We ran r²SCAN+rVV10 on the (001) face of Al4 P3 S2 Tl1 (P-4m2) and found that its semilocal ionisation energy is 4.22 eV and its semilocal electron affinity is 2.28 eV.

We ran r²SCAN+U on K3FeO4 (I-42m) and found that its formation energy is -1.4 eV per atom.

When Pd/Ru(0001) under −0.2% strain at 190 °C is calculated with our DFT code (PBE), the d-band centre is -2.35 eV, the lowest exchange energy with the second layer is 0.99 eV, the M-CO stretch of atop CO is 440 cm⁻¹ and the CO coverage is 0.45 ML.

When In2O3: In2O3 with 1 Ga, 1 O and 1 H added, and 1 In removed, in charge state +1, structure c2fe80 is calculated with our DFT code (PBEsol), the energy from the start is -0.15 eV.

When pseudobrookite-type Ga2TiO5 is calculated with DD-r²SCANH with spin-orbit coupling, the calculated band gap is 5.5 eV.

When Li2 Mg1 O4 Zr1 (P2/c) is calculated with a hybrid's calculation of manganese's light (HSE06 ΔSCF on r²SCAN+U's structure, scaled to measurement), the energy of Mn⁴⁺'s ²E line is 1.85 eV.

We ran r²SCAN+U on Mg2 Mn1 O6 Sb1 (P1) and found that its calculated least direct gap is 1.53 eV.

We ran r2SCAN meta-GGA on Hf2Ge (I4/mcm) and found that its density is 12.39 g/cm³, its energy above competing phases is -56 meV/atom, its cohesive energy is 6.25 eV/atom and its states at Fermi level is 0.37 per eV per atom.

When LAU-framework SiO2 with 6 bridging S atoms is calculated with r²SCAN-D4, the density is 1.91 g/cm³.

When the (110) face of Cr1 Mn1 (Pm-3m) is calculated with r²SCAN+rVV10, the work function is 4.7 eV.

When Na2Hf3Pd5 (P4mm) is calculated with r²SCAN+rVV10, the density is 9.51 g/cm³, the cohesive energy is 5.01 eV/atom and the states at Fermi level is 0.396 per eV per atom.

We ran r²SCAN+rVV10 on the (001) face of Ba2 In1 N1 (Cmcm) and found that its work function is 2.4 eV.

In the lab, LuSe (Fm-3m) shows a volume of 21.67 Å³/atom (diffraction). When rocksalt LuSe (Fm-3m) is calculated with DFT (PBE), the volume is 22 Å³ per atom.

When the H–Si–CH2–Si–OCH3 surface dimer under +1.5% strain is calculated with Quantum ESPRESSO (PBE, equivalent core), the O 1s shift is 0.02 eV and the Si 2p shift of the left atom is 0.47 eV.

We ran r²SCAN+rVV10 on the (0001) face of Cs1 Pd3 Te2 (R-3m) and found that its work function is 3.1 eV.

We ran r2SCAN meta-GGA on BaThRu4B4 (F222) and found that its formation energy is -0.4 eV per atom.

When NdNi2Ge2 (I4/mmm) is calculated with r2SCAN meta-GGA (remark: 4f levels left out), the calculated band gap is 0.0 eV.

When NaB2O2N (Fmm2) is calculated with HSE06 hybrid DFT, the calculated band gap is 3.3 eV.

When Ga20 Lu9 O48 Sc3 (R32) is calculated with r2SCAN meta-GGA, the density is 7.23 g/cm³, the energy above competing phases is 14 meV/atom and the cohesive energy is 5.82 eV/atom.

We ran r²SCAN+rVV10 on Ba2Pt2SiI2 (I4/mmm) and found that its formation energy is -1.3 eV per atom.

When arsenic-doped ZnTe with a dopant concentration of 10^20.2 cm⁻³, annealed at 250 °C after growth at 250 °C, an anion share of 0.23 and a hydrogen partial pressure of 10^−1 bar is calculated with VASP (PBEsol), the log10 of the holes per cm³ is 20.20 and the supersaturation is 0.308 eV.

In the lab, In1 Se2 Tl1 (I4/mcm) shows a volume of 27.77 Å³/atom (diffraction). We ran HSE06+D3 on In1 Se2 Tl1 (I4/mcm) and found that its volume is 27 Å³ per atom.

When Dy2ScNbO7 (Imma) is calculated with r2SCAN meta-GGA, the formation energy is -3.6 eV per atom.

We ran the Bethe-Salpeter equation (on r²SCAN's bands) on O5 Os1 Sr1 (P2_1/c) (gap: G0W0) and found that its binding energy of the lowest singlet exciton by the Bethe-Salpeter equation is 1.392 eV, its height of the first bright exciton above the lowest singlet is 672 meV, its separation of the lowest singlet from the first that isn't dark is 94 meV, its total oscillator strength of the first bright exciton is 0.24 per nm³, its best-polarised oscillator strength of the first bright exciton is 0.7 per nm³ and its height of the lowest singlet exciton above the lowest triplet is 1192.3 meV.